Computed values

ErNb$_{3}$MoC$_{5}$ in R3m by a learned potential, on a structure that the potential relaxed and DFT didn't -> V$_{MLIP}$ (MLIP-relaxed geometry, not DFT-relaxed) 11.47 Å^3/atom, formation energy from a machine-learning potential on its own relaxed structure without DFT relaxation -0.514 eV/atom, ML-potential decomposition energy (negative if stable, structure relaxed by the potential and not by DFT) 56 meV atom⁻¹
Li$_{2}$Ti$_{4}$N$_{5}$ in P$\bar{3}$m1 by a learned potential, on a structure that the potential relaxed and DFT didn't -> V$_{MLIP}$ (MLIP-relaxed geometry, not DFT-relaxed) 9.04 Å^3/atom, formation energy from a machine-learning potential on its own relaxed structure without DFT relaxation -1.484 eV/atom, ML-potential decomposition energy (negative if stable, structure relaxed by the potential and not by DFT) 27 meV atom⁻¹
CaSn$_{2}$F$_{6}$ in P1 by a learned potential, on a structure that the potential relaxed and DFT didn't -> V$_{MLIP}$ (MLIP-relaxed geometry, not DFT-relaxed) 15.40 Å^3/atom, formation energy from a machine-learning potential on its own relaxed structure without DFT relaxation -2.996 eV/atom, ML-potential decomposition energy (negative if stable, structure relaxed by the potential and not by DFT) 10 meV atom⁻¹ [experimental value: CaSn2F6 (P-1): volume = 16.73 Å³/atom (diffraction)]
Lu$_{7}$Y$_{2}$Pd$_{4}$Cu$_{2}$ in I4/mmm by a learned potential, on a structure that the potential relaxed and DFT didn't -> V$_{MLIP}$ (MLIP-relaxed geometry, not DFT-relaxed) 21.85 Å^3/atom, formation energy from a machine-learning potential on its own relaxed structure without DFT relaxation -0.576 eV/atom, ML-potential decomposition energy (negative if stable, structure relaxed by the potential and not by DFT) 21 meV atom⁻¹
CaRu$_{2}$Al$_{2}$B in P4/mmm by a learned potential, on a structure that the potential relaxed and DFT didn't -> V$_{MLIP}$ (MLIP-relaxed geometry, not DFT-relaxed) 16.00 Å^3/atom, formation energy from a machine-learning potential on its own relaxed structure without DFT relaxation -0.481 eV/atom, ML-potential decomposition energy (negative if stable, structure relaxed by the potential and not by DFT) 46 meV atom⁻¹
Sn$_{3}$Sb$_{5}$Te$_{2}$ in R$\bar{3}$m by a learned potential, on a structure that the potential relaxed and DFT didn't -> V$_{MLIP}$ (MLIP-relaxed geometry, not DFT-relaxed) 29.22 Å^3/atom, formation energy from a machine-learning potential on its own relaxed structure without DFT relaxation -0.085 eV/atom, ML-potential decomposition energy (negative if stable, structure relaxed by the potential and not by DFT) 46 meV atom⁻¹
Zr$_{2}$NiSb$_{3}$ in P$\bar{4}$m2 by a learned potential, on a structure that the potential relaxed and DFT didn't -> V$_{MLIP}$ (MLIP-relaxed geometry, not DFT-relaxed) 21.20 Å^3/atom, formation energy from a machine-learning potential on its own relaxed structure without DFT relaxation -0.580 eV/atom, ML-potential decomposition energy (negative if stable, structure relaxed by the potential and not by DFT) 163 meV atom⁻¹
Nb4CoBe in P4/mcc by a learned potential, on a structure that the potential relaxed and DFT didn't -> V$_{MLIP}$ (MLIP-relaxed geometry, not DFT-relaxed) 15.06 Å^3/atom, formation energy from a machine-learning potential on its own relaxed structure without DFT relaxation -0.096 eV/atom, ML-potential decomposition energy (negative if stable, structure relaxed by the potential and not by DFT) 31 meV atom⁻¹